Computed values

Compound, Space group, Case, Functional, Remark, Result, observed
Sc₃GaO₆, R3, -, GGA-PBE, -, E_form -3.07 eV per atom, -
Sc3AlN4, P2/c, -, TPSS, -, calculated electronic band gap 0.37 eV, -
ordered Zr₀.₅Ti₀.₅Si, -, "(100)-oriented slab, thickness ≈ 8 Å, indices referred to the ordered cell, V substituted for the outermost Ti", r²SCAN, -, calculated electronic band gap 0.00 eV, -
ordered Sn₀.₇₅Si₀.₂₅C, P-43m, -, GGA-PBEsol, -, unit cell dimension a 4.858 Å, -
Na4Ta3NbO12, Im-3m, -, DFT-LDA, doubtful, directionally averaged hole effective mass (harmonic mean) 1.579 m₀, -
Hf₃ZrSSe₇, Cm, -, PET-MAD-S 1.6+D3(BJ) (machine-learned potential), -, VRH shear modulus G 22.21 GPa; Hill Young's modulus EH 54.38 GPa; VRH Poisson's ratio 0.224, -
titanium orthosilicate, P2₁, -, GGA-PBE, doubtful: it includes the strain energy of another functional's geometry, E_form -2.92 eV per atom, -
PtNiGe, Pmmn, -, MACE-MPA-0 (machine-learned potential), without LO-TO splitting, top zone-centre optical mode 251 1/cm, -
Sn₃Ge₃P₅N₃, P-6, -, MACE-MPA-0 (machine-learned potential), doubtful: it relaxed to a cell whose proportions differ from the given one's by over 8%, VRH shear modulus G 12.33 GPa; Hill Young's modulus EH 33.39 GPa; second-order elastic constant C11 55.85 GPa; second-order elastic constant C12 38.20 GPa; second-order elastic constant C13 24.48 GPa; second-order elastic constant C33 58.02 GPa, -
ordered As₂Se₀.₅S₂.₅, -, two-dimensional structure, GGA-PBE, doubtful: it includes the strain energy of another functional's geometry, E_mix (reference: As₂Se₃ and As₂S₃ sheets of the same type) -3.387 meV atom⁻¹, -
ordered Sn₀.₅Si₂.₅N₄, Pm, "neutral point defect v_N (site 4 of 8), periodic cell with 28 atoms", HSE03, -, calculated occupied-unoccupied gap 0.000 eV, -
PdNiGeSi, Pmn21, "(100) surface, 7.0 Å film", GGA-PBE, -, D(E) averaged from about 0.2 eV below to about 0.2 eV above EF 0.421 states/eV per atom, -
ordered InP₀.₆Sb₀.₄, Cm, "neutral point defect v_In (site 4 of 5), relative to the pure elements, supercell of 30 atoms", MACE-MPA-0+D3(BJ) (machine-learned potential), -, E_f 1.44 eV, -
(11-20) ordered PbS₀.₅Se₀.₅ surface, R-3m, thickness t = 6.5 Å, GGA-PBE, -, calculated electronic band gap 0.00 eV, "bulk PbS0.5Se0.5 (alloy, Fm-3m): band gap 0.33 eV (300 K)"
(10-10) wurtzite aluminum arsenide surface, P6₃mc, thickness t = 10.4 Å, GGA-PBEsol, -, VBM depth below vacuum 5.38 eV, AlAs (F-43m): ionisation energy 6 eV
ordered MoS₀.₅Te₁.₅, P3m1, "neutral point defect v_S, periodic cell with 24 atoms", GGA-PBE, -, calculated occupied-unoccupied gap 0.000 eV, -